Q: What does DFT-r2SCAN give for YPd4Al3 [R-3m]?
A: The nearest neighbours (Pd–Al) is 2.46 Å and the nearest neighbours (Y–Pd) is 3.02 Å.

Task: estimate the DFT-HSE06 result for SbP2O6F2 [P-3].
Answer: sizes of the largest moments within atomic spheres (Sb) 0.20 μB

Task: estimate the r2SCAN+rVV10 result for Cs3K2CuP2 [R-3m].
Answer: nearest neighbours (Cu–P) 2.23 Å, nearest neighbours (K–P) 3.32 Å, nearest neighbours (Cs–Cu) 3.46 Å and nearest neighbours (Cs–K) 3.61 Å

Q: What does DFT-r2SCAN give for Ca2MgScSe4 [P2/m]?
A: The wavelength (dip in reflectance) is 690 nm and the reflectance (dip in reflectance) is 9 %.

Q: What does DFT-r2SCAN give for ZrNi4 [Imma]?
A: The volume is 12.4 Å³ per atom.

Task: estimate the r2SCAN+rVV10 result for CsBeVTe3 [P21/m].
Answer: volume 31.2 Å³ per atom

Q: What does DFT-r2SCAN give for Zr4RuCu [Cmmm] (remark: metallic, and in good metals electrons carry most of the heat)?
A: The bulk over shear modulus is 2.37, the longitudinal sound speed is 5.18 km/s, the transverse sound speed is 2.69 km/s, the mean sound speed is 3.01 km/s, the Debye temperature is 335 K and the minimum lattice thermal conductivity is 0.82 W/(m K).

Task: estimate the r2SCAN+rVV10 shifted to the HSE06 gap result for Cs2TlPaS4 [P2/m].
Answer: refractive index at long wavelengths 2.29, electronic permittivity 5.25, refractive index at 589 nm 2.46, birefringence at long wavelengths 0.240, birefringence at 589 nm 0.337 and onset of direct absorption at 1 per μm 2.65 eV

Q: What does DFT-r2SCAN give for LaMgRh2 [P4/mmm]?
A: The states at the Fermi level per eV per atom of its element (La 5d) is 0.27, the states at the Fermi level per eV per atom of its element (La 4f) is 0.022 and the states at the Fermi level per eV per atom of its element (Rh 4d) is 0.28.

Q: What does DFT-r2SCAN give for PrCoGe3 [I4mm]?
A: The resistivity times mean free path along worst axis is 22.0 ×10⁻¹⁶ Ω m².

Q: What does DFT-r2SCAN give for Sc4CPS2 [P2/m]?
A: The elastic constant (C44) is 91.6 GPa, the elastic constant (C55) is 83.2 GPa, the elastic constant (C66) is 86.9 GPa, the elastic constant (C15) is -9.2 GPa, the elastic constant (C25) is 15.8 GPa and the elastic constant (C35) is 0.7 GPa.

Task: estimate the r2SCAN+rVV10 result for SrI2-type europium diiodide.
Answer: formation energy -1.85 eV per atom
When EuI2 (P21/c) is measured, the formation enthalpy is -574.6 kJ/mol (298 K, Knudsen effusion).

Task: estimate the DFT-r2SCAN result for MgNiRh4Al2 [P4/mmm].
Answer: mean Bader charge (Mg) 1.61 e, mean Bader charge (Ni) 0.27 e, mean Bader charge (Rh) -1.44 e and mean Bader charge (Al) 1.93 e

Task: estimate the r2SCAN+U result for SrCoTaO5 [C2/c].
Answer: formation energy -2.67 eV per atom

Task: estimate the r2SCAN+rVV10 result for TmPaS4 [P2/m] (remark: 4f levels left out).
Answer: theoretical least direct gap 1.68 eV, theoretical band gap with spin-orbit coupling 1.41 eV and theoretical least direct gap with spin-orbit coupling 1.48 eV

Q: What does DFT-r2SCAN give for Y4Ru3Pt [Pmmm]?
A: The formation energy is -0.57 eV per atom.

Task: estimate the DFT-r2SCAN result for ScCr2GeS6 [R3].
Answer: resistivity times mean free path along worst axis 112 ×10⁻¹⁶ Ω m² and spin polarisation of current -22 %

Q: What does DFT-r2SCAN give for BaMgPd2Ga2 [P-3m1]?
A: The width of hyperbolic range is 0.00 eV and the mean interband ε2 from 800 to 2500 nm is 24.

Task: estimate the r2SCAN+rVV10 result for C18H12F4I2N2 [P-1].
Answer: field gradient Vzz (N) -7.96 ×10²¹ V/m², field gradient's asymmetry (N) 0.24, quadrupole coupling size (N) 3.93 MHz, highest NQR line (N) 3.18 MHz, field gradient Vzz (I) 134 ×10²¹ V/m² and field gradient's asymmetry (I) 0.07

Task: estimate the DFT-r2SCAN result for TaNbAu [P21/m].
Answer: reflectance (450 nm) 54 %, reflectance (550 nm) 56 %, reflectance (633 nm) 60 % and reflectance (650 nm) 61 %

Task: estimate the r2SCAN+rVV10 result for YSb3 [Pmm2].
Answer: absorption of a small sphere in water (400 to 700 nm) 13 μm²/μm³ and absorption of a small sphere in water (700 to 1350 nm) 3.8 μm²/μm³

Task: estimate the DFT-r2SCAN result for YZr5Al3 [P63/mcm].
Answer: permittivity at 633 nm (ε1) 4.7 and permittivity at 633 nm (ε2) 19

Q: What does r2SCAN+rVV10 give for AgAuH2F8 [C2/m]?
A: The electrons per atom (filled shells, Ag 4d) is 9.8, the band centre from the valence band top (filled shells, Ag 4d) is -0.54 eV, the electrons per atom (filled shells, Au 5d) is 8.0, the band centre from the valence band top (filled shells, Au 5d) is -6.36 eV, the electrons per atom (filled shells, H 1s) is 0.2 and the band centre from the valence band top (filled shells, H 1s) is -6.91 eV.

Q: What does DFT-r2SCAN give for Y2TiAlN [P4/mmm]?
A: The electrons per atom (filled shells, Y 4d) is 2.0, the band centre from the Fermi level (filled shells, Y 4d) is -2.18 eV, the electrons per atom (filled shells, Ti 3d) is 2.6, the band centre from the Fermi level (filled shells, Ti 3d) is -1.70 eV, the electrons per atom (filled shells, Al 3p) is 2.5 and the band centre from the Fermi level (filled shells, Al 3p) is -1.70 eV.